DFT results

According to DFT (r2SCAN), Cu6Be6Zn (space group #139) has a transport spin polarization (negative if minority spins dominate) of 0.00 %, a lowest intraband plasma frequency over all polarization directions of 7.77 eV, an ωp (maximum over directions) of 8.59 eV, a resistivity scaling figure of merit ρ0 × λ of 7.8 10⁻¹⁶ Ω m², a ρ0λ along the optimal transport axis of 7.2 10⁻¹⁶ Ω m² and a ρλ along the worst axis of 9.5 10⁻¹⁶ Ω m².

According to hybrid DFT (HSE06), delafossite AgScO2 has a computed band gap Eg of 3.54 eV. When it is measured, the optical gap is 3.8 eV (powder, diffuse reflectance).

According to r²SCAN+U, VO(BO3) (space group #143) has a ΔHf of -2.37 eV/atom.

At the ensemble Monte Carlo (on r²SCAN's valleys corrected by HSE06) level, Zn4TeSe3 (space group #215) shows an electron velocity roll-off from the peak field Ep to 2E_p of 29 %, a peak drift velocity vp of electrons of 1.66 10⁷ cm/s, an electric field to reach 90% of the maximum electron drift velocity of 21 kV/cm, a MC-simulated electron mobility μn along the applied field of 880 cm2/V·s, a threshold field Eth for peak electron velocity of 29 kV/cm and a mean electron energy ⟨E⟩ (F = 100 kV/cm) of 1.103 eV.

At the r²SCAN+rVV10 level, Sn3SeS2 (space group Pnma) shows a mean atomic volume of 25.5 Å³/atom.

According to r²SCAN+rVV10, SrSc2Se4 (space group #10) has a ΔHf of -2.07 eV/atom.

At the r²SCAN+U level, Mg2FeGaAl2O8 (space group #17) shows a r2SCAN+U BTE phonon MFP at 50% thermal conductivity accumulation at room temperature of 149.4 nm and a r2SCAN+U BTE 4ph share of heat-carrying phonon scattering at room temperature of 2.1 %.

According to r²SCAN, Reuss's bound at 300 K, ScRh(BO3)2 (space group #148) has a bulk modulus (Reuss bound) at room temperature calculated with r²SCAN of 184.0 GPa.

According to hybrid DFT (HSE06), HgZrHSCl (space group #156) has a computed minimum direct band gap of 1.91 eV.

At the DFT (r2SCAN) level, Mg2Fe3GeSi2N8 (space group #1) shows a largest atomic magnetic moment of 3.40 μ_B, a magnetization of 0.26 T, an abs((N_↑ − N_↓)/(N_↑ + N_↓)) at EF of 100 % and a lowest energy among non-FM spin configurations, referenced to FM of -233 meV per magnetic atom.

According to DFT (r2SCAN), Ba3BN3 (space group P212121) has a ΔHf of -0.98 eV/atom.

At the DFT (r2SCAN) level, Li2CuVS4 (space group #28) shows a ΔHf of -1.08 eV/atom.